Crystal; Space group; Case; experimental value; Functional; Remark; Highest zone-center phonon frequency [cm⁻¹]
ordered Ba0.5Sr0.5TeO4; R-3; -; -; HSE06; without LO-TO splitting; 839
Rh7Co; Fm-3m; -; -; PBEsol; "not the ground state; without LO-TO splitting"; 264
CdS; R3m; -; CdS (F-43m): highest zone-centre phonon 246 cm⁻¹ (film, 4.1 nm, 100 K, in situ resonant Raman); PBEsol; without LO-TO splitting; 296
Co2Si; Fm-3m; -2% biaxial strain parallel to (001); -; HSE06; "doubtful; without LO-TO splitting"; 444
LaSc3O6; R-3; -; -; r2SCAN; without LO-TO splitting; 627
α-As2Te3; C2/m; -; highest zone-centre phonon 200 cm⁻¹ (alpha, monoclinic, powder, 300 K, Raman spectroscopy); SevenNet-l3i5+D3(BJ) (machine-learned potential); without LO-TO splitting; 184
ZrHfNbN3; P3m1; -; -; HSE06; without LO-TO splitting; 555
Hf3TiCN3; Pm-3m; -; -; SOGGA; without LO-TO splitting; 623
FeRh2In; P4/mmm; -3% uniaxial strain along [100]; -; r2SCAN; without LO-TO splitting; 241
Sc2S3; R-3c; -0.8% biaxial strain parallel to (11-20); -; r2SCAN; without LO-TO splitting; 353
paramontroseite VO2; -; +2% (001) biaxial strain, out-of-plane dimension fixed; unstrained VO2 (low-temperature phase, P21/c): highest zone-centre phonon 710 cm⁻¹ (infrared-active, E perpendicular to a_m, infrared spectroscopy); MACE-MPA-0 (machine-learned potential); "doubtful: it relaxed to a cell whose proportions differ from the given one's by over 8%; without LO-TO splitting"; 675
HP-clinoenstatite MgSiO3; -; -; MgSiO3 (R-3): highest zone-centre phonon 802 cm⁻¹ (powder, 293 K, Raman spectroscopy); PET-OMat-S (machine-learned potential); without LO-TO splitting; 1026
Rb2SrCdCl6; Fm-3m; -; -; PBEsol+D3(BJ); without LO-TO splitting; 308
CsBeP; P63/mmc; -; -; PET-OMAD-S (machine-learned potential); without LO-TO splitting; 581
Ba2ZnNAs; P21/m; -; -; PET-OMat-S (machine-learned potential); without LO-TO splitting; 528
K5H4F; Immm; -; -; r2SCAN; without LO-TO splitting; 787
Ra2ScBiO6; Fm-3m; -; -; PET-MAD-S 1.6 (machine-learned potential); without LO-TO splitting; 643
Rb2CdF6; Fm-3m; -; -; LDA; without LO-TO splitting; 472
AuBiS2; R-3m; -; -; HSE06; without LO-TO splitting; 388
CuAu-I ordered InGaAs2; P-4m2; +3% uniaxial strain along [001]; -; r2SCAN; "doubtful: the differences between the cells may be largely numerical noise or rounding; without LO-TO splitting"; 238
RbNaZnS2; C2/c; -; -; BEEF-vdW; without LO-TO splitting; 306
BaIrGe; P4/nmm; +3% biaxial strain parallel to (001); -; r2SCAN; "doubtful: it relaxed to a cell whose proportions differ from the given one's by over 8%; without LO-TO splitting"; 221
ordered Si0.5Ge0.5; P3m1; external pressure of 1.5 GPa; Si0.5Ge0.5 (diamond-type random alloy, Fd-3m): highest zone-centre phonon 490 cm⁻¹ (film, 300 K, Raman scattering); B3LYP; without LO-TO splitting; 417
SrPdCuGe2; I-4m2; at 12 GPa; -; r2SCAN; without LO-TO splitting; 250